With PET-OMAD-S (machine-learned potential), we obtain for Y2Sc6AlInN10 in No. 1 a polycrystalline shear wave velocity of 4.890 km s⁻¹ and a Debye characteristic temperature from elastic data of 710.0 K. With PET-OMat-S (machine-learned potential), we obtain for ε-Cu3Sn in No. 59 a volume of 14.5 Å3/atom. In experiments on Cu3Sn (Pmmn), the volume is 14.05 Å³/atom (diffraction). With DFT (PBE), we obtain for Ni3P2Cl2(0 1 0) in No. 12 (4.7 Å thick film) an electronic density of states near the Fermi level (within about 0.2 eV) of 0.824 states/eV per atom. Calculations on a neutral interstitial C atom (C_{i}) in 2H-zinc selenide (36-atom simulation cell) with DFT (PBE) yield a largest displacement magnitude among host-lattice atoms of 1.090 Å.